Computed values

Pt5As [C2/m] was studied in DFT-r2SCAN, where its density of electronic states at ε<sub>F</sub> equals 0.66 per eV per atom.
Within DFT-r2SCAN, LaIrZn2Al [Imm2] is found to have a number of 3d electrons per zinc atom in filled states of 9.9, an occupied Zn 3d band centre relative to E<sub>F</sub> of -7.41 eV, a number of 3p electrons per aluminum atom in filled states of 2.6 and an occupied Al 3p band centre relative to E<sub>F</sub> of -3.15 eV.
Tl2Mn(H2P2O7)2·2H2O [P-1] was studied in r2SCAN+U, where its hole effective mass at 15 degrees from the crystallographic c direction equals 38 m_e.
FeGa(BO3)2 [R-3] was studied in r2SCAN+U, where its bulk modulus K equals 205 GPa.
Tl6OSe2 [C2/m] was studied in r2SCAN+rVV10, where its mean Tl Bader volume equals 29.1 Å^3, its mean O Bader volume equals 14.5 Å^3 and its mean Se Bader volume equals 30.9 Å^3.
La2RhPd3Al4 [P-4m2] was studied in DFT-r2SCAN, where its electric field gradient (EFG) V<sub>zz</sub> at lanthanum nuclei equals 2.74 ×10²¹ V/m², its EFG asymmetry (La) equals 0.47, its La NQCC (absolute value) equals 13.6 MHz, its highest ν<sub>NQR</sub>(La) equals 2.86 MHz, its electric field gradient (EFG) V<sub>zz</sub> at rhodium nuclei equals 3.53 ×10²¹ V/m² and its EFG asymmetry (Rh) equals 0.00.
Within DFT-r2SCAN, tetragonal AcRu<sub>2</sub>Si<sub>2</sub> [I4/mmm] is found to have a number of 3p electrons per silicon atom in filled states of 2.6 and an occupied Si 3p band centre relative to E<sub>F</sub> of -3.34 eV.
Within r2SCAN+rVV10, orthorhombic Bi [Pmmn] is found to have a formation enthalpy of 0.0 eV per atom.
Within DFT-r2SCAN, tetragonal Rb<sub>2</sub>AgAlH<sub>6</sub> [I4/mmm] is found to have an effective mass of conduction electrons within the a–b plane of 1.6 m_e and an electron effective mass along [001] of 1.8 m_e.
Within r2SCAN+U, Fe2V4O13 [P21/c] is found to have a C46 of 7.5 GPa.
orthorhombic TlMnP<sub>3</sub>O<sub>9</sub> [Pnma] was studied in r2SCAN+U shifted to the HSE06 gap, where its long-wavelength refractive index equals 1.64, its electronic dielectric constant equals 2.68, its refractive index at 589 nm equals 1.66, its Δn (long-wavelength limit) equals 0.025, its birefringence at a wavelength of 589 nm equals 0.026 and its reciprocal dispersive power equals 52.
Within DFT-r2SCAN, orthorhombic Rh<sub>3</sub>Zn<sub>2</sub>Ga [Cmmm] is found to have an interband ε<sub>2</sub> at 0.5 eV of 19, an interband ε<sub>2</sub> at 0.75 eV of 13, an interband ε<sub>2</sub> at 1 eV of 13, an interband ε<sub>2</sub> at 1.25 eV of 12, an interband ε<sub>2</sub> at 1.5 eV of 12 and an interband ε<sub>2</sub> at 2 eV of 14.
monoclinic Pt<sub>6</sub>Zn<sub>3</sub>Ga [P2<sub>1</sub>/m] was studied in DFT-r2SCAN, where its mean Pt Bader volume equals 17.5 Å^3, its mean Zn Bader volume equals 10.2 Å^3 and its mean Ga Bader volume equals 10.4 Å^3.
orthorhombic Li<sub>2</sub>PbNiO<sub>4</sub> [Imma] was studied in r2SCAN+U, where its m<sub>h</sub>* along a equals 0.70 m_e and its hole mass along the b-axis equals 48 m_e.
Within DFT-r2SCAN, tetragonal YPd<sub>4</sub>Au<sub>2</sub> [I4/mmm] is found to have a plasma frequency of 4.22 eV, a v<sub>F</sub>,rms of 5.96 ×10⁵ m/s, a bulk resistivity × electron mean free path of 17.8 ×10⁻¹⁶ Ω m², a smallest principal plasma frequency of 3.94 eV, a largest principal plasma frequency of 4.72 eV and a product of resistivity and electron mean free path along the most favourable axis of 14.6 ×10⁻¹⁶ Ω m².
Within DFT-r2SCAN, triclinic K<sub>4</sub>Ni(N<sub>3</sub>)<sub>6</sub>·2H<sub>2</sub>O [P-1] is found to have a conduction-band effective mass 13° off the ac-plane normal of 24 m_e.
tetragonal Sc<sub>5</sub>MgGa<sub>4</sub> [P4/mmm] was studied in DFT-r2SCAN, where its density of electronic states at ε<sub>F</sub> equals 0.51 per eV per atom.
Within r2SCAN+rVV10, RbSm2CuSe4 [Cmcm] is found to have an atomic volume of 27 A^3/atom. When it is measured, the volume is 27.01 Å³/atom (diffraction).
Within DFT-r2SCAN, hexagonal LaRh<sub>2</sub>Cu<sub>3</sub> [P6/mmm] is found to have a 450 nm reflectance of 58 %, a 550 nm reflectance of 59 %, a 633 nm reflectance of 66 % and a 650 nm reflectance of 67 %.
Within r2SCAN+rVV10, tetragonal Cu<sub>2</sub>FeGeTe<sub>4</sub> [I-42m] is found to have a mean Cu Bader volume of 16.6 Å^3, a mean Fe Bader volume of 16.4 Å^3, a mean Ge Bader volume of 21.3 Å^3 and a mean Te Bader volume of 35.4 Å^3.
Mg3BiSb [P-1] was studied in r2SCAN+rVV10, where its mean Mg Bader volume equals 8.1 Å^3, its mean Bi Bader volume equals 63.6 Å^3 and its mean Sb Bader volume equals 63.0 Å^3.
tetragonal CaCo<sub>2</sub>Si<sub>2</sub> [I4/mmm] was studied in DFT-r2SCAN, where its mean Bader effective charge Q<sub>B</sub> of Ca equals 1.37 e, its mean Bader effective charge Q<sub>B</sub> of Co equals -0.60 e and its mean Bader effective charge Q<sub>B</sub> of Si equals -0.09 e.
monoclinic C<sub>6</sub>H<sub>12</sub>ClNO<sub>3</sub> [P2<sub>1</sub>] was studied in r2SCAN+rVV10, where its effective electron mass in the b direction equals 2.9 m_e, its effective mass m<sub>n</sub>* for electrons 7° away from [10−1] equals 3.7 m_e and its effective mass m<sub>n</sub>* for electrons 8° away from [101] equals 7.2 m_e.
tetragonal Mg<sub>2</sub>TiCo<sub>5</sub>B<sub>2</sub> [P4/mbm] was studied in DFT-r2SCAN, where its mean Bader effective charge Q<sub>B</sub> of Mg equals 1.62 e, its mean Bader effective charge Q<sub>B</sub> of Ti equals 1.28 e, its mean Bader effective charge Q<sub>B</sub> of Co equals -0.70 e and its mean Bader effective charge Q<sub>B</sub> of B equals -0.51 e.